tin dioxide [P2/m, no. 10]; DFT-LDA; volume per atom: 13 A^3/atom; vs experimental value: SnO2 (P42/mnm): volume = 11.91 Å³/atom (diffraction)
ClCuHgS [Pmma, no. 51]; r²SCAN+rVV10; volume per atom: 22 A^3/atom; vs experimental value: ClCuHgS (Pbam): volume = 22.36 Å³/atom (diffraction)
AlGaLi2O4 [P21, no. 4]; r²SCAN+rVV10; volume per atom: 10 A^3/atom
CdO3SrZn [Cc, no. 9]; GGA-PBEsol; volume per atom: 16 A^3/atom